First-principles data

KSr2Ga6 (space group P6/mmm) / r2SCAN meta-GGA / volume 26.6 Å³/atom
Na2WO4 (space group C2/c) / DFT (PBE) / volume 13.1 Å³/atom [measured: Na2WO4 (Fd-3m): volume = 13.59 Å³/atom (298 K, diffraction)]